Simulation summary

ordered GaSe₀.₅S₀.₅ in R3m
functional: HSE06@PBE
calculated E_g: 2.07 eV

SbNO in I2₁2₁2₁, ε = -4.5% along [001], all other strain components zero
functional: r2SCANh
calculated direct band gap: 2.732 eV

In₄Al₃Sb₇ in R3m
functional: r2SCAN meta-GGA
calculated E_g: 0.56 eV

Hf₂TiS₂Se₄ in P3̄m1
functional: optPBE-vdW
ΔE_f: -1.37 eV/atom

Sc4Co3 in R-3m, on the lattice of Sc4Ir3
functional: SevenNet-0 (machine-learned potential)
bulk elastic modulus: 54 GPa

K2PbHfSe4 in P2/m
functional: PET-OMat-S (machine-learned potential)
mean atomic volume: 29.6 A^3/atom

CdGeP₂ chalcopyrite, +1.6% isotropic strain within the (110) plane
functional: HSE06 hybrid DFT
calculated E_g: 1.58 eV
measured: unstrained CdGeP2 (I-42d): band gap = 1.8 eV

orthorhombic inverse perovskite Ca₃SiO in Pnma, at 1.5 GPa
functional: GW (G₀W₀@HSE06)
calculated direct band gap: 0.913 eV
measured: Ca3SiO (Pnma) at ambient pressure: band gap = 0.87 eV (powder, diffuse reflectance)

Mo4MnGaSe8 in F-43m, -3% biaxial strain in the (111) plane, other dimensions held
functional: r2SCAN meta-GGA
total magnetic moment per atom: 0.29 Bohr magnetons per atom

Al₃P₂As in P3m1
functional: PET-MAD-S 1.6 (machine-learned potential)
G_VRH: 44.82 GPa
VRH-averaged elastic modulus E: 112.2 GPa
C11: 143.3 GPa
C12: 45.65 GPa
C13: 36.25 GPa
C33: 154.1 GPa

Ti9O17 in P-1, +1% biaxial strain in the (010) plane
functional: r2SCAN+D3(BJ)-ATM
mean atomic volume: 10.6 A^3/atom
measured: unstrained Ti9O17 (P-1): volume = 10.45 Å³/atom (diffraction)

Ba₂Cu₂BiAs in P6̄m2, at 1.5 GPa
functional: GGA-PBEsol
DOS within ~0.4 eV of E_F: 0.237 states/eV per atom

Tl₃MnCl₅ in I4/mcm
functional: GGA-PBEsol
remark: doubtful
harmonic mean of the directional hole effective masses: 1.329 m0

ordered W₀.₂₅Mo₀.₇₅S₀.₅Te₁.₅ in Imm2, +0.5% isotropic strain within the (010) plane
functional: MS2
remark: doubtful
harmonic mean of the directional hole effective masses: 1.445 m0

WCo₅ in Cmmm
functional: MACE-MPA-0 (machine-learned potential)
mean atomic volume: 11.4 A^3/atom

BaTiO₃ in Pm3̄m, at 12 GPa
functional: rigid-ion Morse (force field)
bulk elastic modulus: 217 GPa
measured: BaTiO3 (cubic perovskite, Pm-3m) at ambient pressure: bulk modulus = 200 GPa